First-principles data

Formula; Space group; Method; Volume [Å3/atom]; expt.
Fe3Co4; I4/mmm; r2SCAN; 11.3; -
SnPbTe2; No. 166; r2SCAN; 33.7; -
MoGd2O6; No. 15; r2SCAN; 13.2; -
Ti3Nb2B6; Cmmm; r2SCAN; 10.3; -
Si2Te; No. 63; optB86b-vdW; 25.8; -
GaCdPS; No. 156; r2SCAN; 22.5; -
beta-K2SO4-type MoRb2O4; -; r²SCAN+U; 20.5; MoRb2O4 (C2/m): volume = 20.24 Å³/atom (diffraction)
cubic Y2O3; No. 206; r2SCAN; 14.9; volume = 14.81 Å³/atom (diffraction)
SnBi2Te4; No. 166; r²SCAN+rVV10; 34.0; -
Zn3Ti2O7; Cmc21; r2SCAN; 10.2; -
V5Ge; No. 131; r2SCAN; 13.3; -
Au2Sc; No. 139; r2SCAN; 18.3; -